Computed values

Crystal  Space group  Case  Functional  Remark  Calculated band gap [eV]  observed
WSSe  Pm  +2.25% uniaxial strain along [001], other dimensions held  DFT (LDA)  -  1.0  WSSe (P3m1): optical gap = 1.89 eV (film, 1 layer, 4 K, reflectance contrast and photoluminescence)
Hf3NbC2Si2  P-6m2  -  DFT (r2SCAN)  -  0.0  -
VN (vanadium nitride)  I4/mmm  same cell size and shape as MnN  DFT-PBEsol  -  0.0  unstrained VN (NaCl type, Fm-3m): band gap = 0 eV (a metal, no gap)
Mn3Ge  Pm-3m  FM configuration  OFR2  -  0.0  Mn3Ge (phase not stated): band gap = 0 eV (a metal, no gap)
C8H8O2Te2  P-1  -1% biaxial strain in the (001) plane  HSE06+D3  -  1.1  -
C17H15NO4  P1  -1% biaxial strain parallel to (001)  B3LYP  -  3.7  -
ordered In0.5Al0.5P0.5As0.5  P3m1  [1-100] axis strained uniaxially by +1.5%  DFT-PBEsol  -  0.7  -
ordered Ga2S1.5SeTe0.5  Cm  -  HSE06+D3(BJ)  -  0.0  -
SnHfO4  Cc  -  PBE0@PBE  -  6.4  -
Ag2ZnO4  Fd-3m  same cell size and shape as Cu2ZnO4  hybrid DFT (HSE06)  doubtful: a missing or small moment may come from starting with too little spin, or none  0.0  -
MoPt3Se5Te3  P3m1  -  hybrid DFT (HSE06)  -  0.0  -
MgCu2SiS4  Pmn2_1  +0.5% biaxial strain parallel to (001)  r2SCAN0  -  4.0  unstrained MgCu2SiS4 (Pmn21): band gap = 3.2 eV (powder, UV/Vis/NIR diffuse reflectance)
BiSe2 (bismuth diselenide)  P-1  under an applied pressure of 4 GPa  HSE06+D3(BJ)  -  0.7  -
AgF2H  R-3m  -1% biaxial strain parallel to (0001)  hybrid DFT (HSE06)  -  3.5  -
Y4CoCuS2  Amm2  +1.5% biaxial strain parallel to (001)  WC  -  0.0  -
CrMoC2  P-6m2  -  hybrid DFT (HSE06)  -  0.0  -